Computed values

We ran r²SCAN on LiAg3O2 in Ibam and found that its volume is 14 Å³/atom. Experimentally, it has a volume of 14.10 Å³/atom (diffraction).

When SmRu2Si2 in I4/mmm is calculated with r²SCAN, the energy of formation is -1.0 eV/atom.

We ran r²SCAN on sulvanite-type copper tantalum telluride and found that its electronic permittivity by r2SCAN is 8.85.

When the (001) facet of Rb2Li2SiO4 in P-1 is calculated with r²SCAN, the surface energy is 0.5 J/m2.

We ran r²SCAN on Mn3Pd5 in Cmmm and found that its shear modulus is 63 GPa and its Young's modulus is 166 GPa.

We ran r2SCAN+rVV10 on boron thiophosphate (BPS4) in I222 and found that its net moment is 0.0 μB/atom.

When Sr3B2N4 in Pm-3m is calculated with r²SCAN, the energy of formation is -1.3 eV/atom.

When the (110) facet of TiCo7 in Fm-3m is calculated with r²SCAN, the surface energy is 2.7 J/m2.

We ran HSE06 on KCaP in P4/nmm and found that its computed least direct gap is 2.63 eV.

When the (101) facet of D022 titanium trialuminide is calculated with r²SCAN, the work function is 4.4 eV.

When ZrTi2O in Cmmm is calculated with r²SCAN, the net moment is 0.0 μB/atom.

We ran r²SCAN on the (001) facet of Ba2MnO4 in Pnma and found that its ionization energy is 2.2 eV.